{"compound": "rhombohedral sodium indate (NaInO₂)", "space_group": "#166", "experiment": "optical gap = 3.85 eV (from a Tauc plot, at an unstated temperature, by diffuse reflectance, on a powder)", "method": "SCAN", "theoretical minimum direct band gap [eV]": 2.76}
{"compound": "Ta3N5", "space_group": "Cmcm", "system": "on the r2SCAN structure", "method": "QSGW with the vertex", "theoretical minimum direct band gap [eV]": 2.80}
{"compound": "orthorhombic ZrGeTe₄", "space_group": "#36", "system": "geometry optimized at the r²SCAN+rVV10 level", "method": "r²SCAN0", "theoretical minimum direct band gap [eV]": 1.61}
{"compound": "monoclinic TlAsSe₂", "space_group": "#14", "system": "geometry optimized at the r²SCAN+rVV10 level", "method": "HISS", "theoretical minimum direct band gap [eV]": 1.62}
{"compound": "KLuW2O8", "space_group": "C2/c", "method": "HSE06, corrected for spin-orbit coupling", "theoretical minimum direct band gap [eV]": 5.15}
{"compound": "orthorhombic CsCeCdSe₃", "space_group": "#63", "system": "geometry optimized at the r²SCAN+rVV10 level", "experiment": "band gap = 2.4 eV (orthorhombic)", "method": "HISS", "theoretical minimum direct band gap [eV]": 3.49}
{"compound": "monticellite (calcium magnesium orthosilicate)", "method": "HSE06+D3", "theoretical minimum direct band gap [eV]": 6.70}
{"compound": "orthorhombic barium dihydride", "method": "r²SCANh", "theoretical minimum direct band gap [eV]": 4.48}
{"compound": "natisite-type Li₂TiGeO₅", "method": "r²SCAN0", "theoretical minimum direct band gap [eV]": 7.08}
{"compound": "orthorhombic lead tetraborate (PbB₄O₇)", "space_group": "#31", "method": "HSE06 hybrid DFT", "theoretical minimum direct band gap [eV]": 6.31}
{"compound": "orthorhombic molybdenum(III) bromide (MoBr₃)", "space_group": "#59", "method": "DFT-LDA", "theoretical minimum direct band gap [eV]": 0.75}
{"compound": "cubic sodium bromate (NaBrO₃)", "space_group": "#198", "method": "PBE0", "theoretical minimum direct band gap [eV]": 7.34}
{"compound": "Sm2O3", "space_group": "C2/m", "system": "on the r2SCAN structure", "experiment": "Sm2O3 (B-form, C2/m): optical gap = 5.04 eV (film, 298 K, UV absorption edge)", "method": "G₀W₀@HSE06", "remark": "4f levels left out", "theoretical minimum direct band gap [eV]": 6.42}
{"compound": "gamma-disilver tungstate", "system": "r²SCAN-relaxed geometry", "experiment": "band gap = 3.21 eV (powder, diffuse reflectance)", "method": "PBE0", "theoretical minimum direct band gap [eV]": 4.04}
{"compound": "monoclinic antimony telluride iodide (SbTeI)", "space_group": "#12", "system": "geometry optimized at the r²SCAN+rVV10 level", "method": "an optimally tuned hybrid with spin-orbit coupling", "theoretical minimum direct band gap [eV]": 1.39}
{"compound": "monoclinic Ca₂AlNbO₆", "space_group": "#14", "method": "B3LYP", "theoretical minimum direct band gap [eV]": 5.49}